Simulation summary

| crystal | symmetry | case | theory | remark | result | observed |
|---|---|---|---|---|---|---|
| ordered Ge$_{0.75}$Si$_{0.25}$O$_{2}$ | #12 | - | HSE06@PBE | - | computed smallest direct gap 4.290 eV | - |
| hexagonal diamond Si | - | - | GFN1-xTB (tight binding) | - | elastic constant C44 34.64 GPa | - |
| PbSnBr$_{4}$ | #166 | - | LDA | - | volume 31.9 Å³/atom | - |
| Au2CuSn3 | P63/mcm | - | PET-MAD-S 1.6 (machine-learned potential) | without LO-TO splitting | top optical phonon 192 cm-1 | - |
| TaNBr | - | 2D sheet | PBE | doubtful | work function 4.59 eV | - |
| Ti3NiSi4 | Pmc21 | +1% biaxial strain in the (001) plane, other dimensions held | PBE | - | density of states within about 0.4 eV of the Fermi level 0.571 states/eV per atom; energy relative to the unstrained cell 2.649 meV/atom; mean in-plane stress, positive in tension 3.133 GPa | - |
| ordered Hg$_{0.5}$Zn$_{0.5}$Al$_{3}$ | #123 | +2.4% biaxial strain parallel to (110), zero out-of-plane strain | r2SCAN | doubtful | energy relative to the unstrained cell 10.98 meV/atom | - |
| low cristobalite (SiO$_{2}$) | - | uniaxial strain ∥ [001]: -1.5% | PBE | - | energy relative to the unstrained cell 0.802 meV/atom; uniaxial stress, positive in tension -0.679 GPa | - |
| HfSn3O8 | C2/m | - | GLLB-SC | - | mean electron mass 0.32 m_e | - |
| ordered PbZr$_{0.5}$Ti$_{0.5}$O$_{3}$ | #87 | (001) in-plane biaxial strain of +3% | PBE | - | volume 14.0 Å³/atom | - |
| tetragonal perovskite BaTiO$_{3}$ | - | - | PBE | without LO-TO splitting | top optical phonon 572 cm-1 | highest zone-centre phonon = 515 cm⁻¹ (single crystal, Raman) |
| Ta$_{2}$O$_{5}$ | #55 | - | PBEsol | - | volume 17.4 Å³/atom | Ta2O5 (Pmmm): volume = 12.73 Å³/atom (diffraction) |
| tetragonal LaOF | P4/nmm | -3.6% uniaxial strain along [110], other dimensions held | PBEsol | without LO-TO splitting | top optical phonon 505 cm-1 | - |
| ordered TiSi$_{0.5}$Ge$_{0.5}$ | #10 | uniaxial strain ∥ [100]: -2.4% | PET-OMat-S (machine-learned potential) | - | lowest optical phonon at the zone centre (negative if imaginary) 94.38 cm⁻¹ | - |
| WSeTe | - | 2D sheet | r2SCAN | - | electron affinity 3.72 eV | - |
| rock-salt CsCl | - | - | PBEsol | - | volume 41.0 Å³/atom | volume = 43.24 Å³/atom (diffraction) |
| LaSc$_{2}$AlO$_{6}$ | #155 | - | MACE-MPA-0 (machine-learned potential) | - | bulk modulus 136 GPa | - |
| ScInN2 | R-3m | +1.2% biaxial strain in the (0001) plane | PET-OMAD-S (machine-learned potential) | - | volume 12.1 Å³/atom | - |
| calcite-type GaBO$_{3}$ | - | (0001) in-plane biaxial strain of -2.4% | r2SCAN | - | volume 8.4 Å³/atom | unstrained GaBO3 (R-3c): volume = 8.53 Å³/atom (100 K, diffraction) |
| CsGeI$_{2}$Br | #47 | +1.6% biaxial strain parallel to (001), zero out-of-plane strain | SevenNet-0 (machine-learned potential) | - | energy relative to the unstrained cell 2.442 meV/atom; mean in-plane stress, positive in tension 0.581 GPa | - |
| Ba2Sc2CAs2 | P-6m2 | - | SevenNet-l3i5 (machine-learned potential) | - | elastic constant C44 18.43 GPa; Poisson's ratio (Hill average) 0.352; longitudinal speed of sound in a polycrystal 4.104 km/s; transverse speed of sound in a polycrystal 1.963 km/s; elastic Debye temperature 219.4 K | - |
| V$_{6}$SiAs | #200 | - | PBE | without LO-TO splitting | top optical phonon 335 cm-1 | - |
| MgSc$_{2}$Si$_{2}$ | #99 | - | PBE | - | density 2.166 g/cm³; mean distance to the nearest neighbour 2.607 Å; lattice constant a 5.007 Å; lattice constant c 5.209 Å; mean distance from the Mg site to its first shell of neighbours 2.537 Å | - |
| B2 CoFe | - | - | LDA | - | volume 10.6 Å³/atom | volume = 11.66 Å³/atom (diffraction) |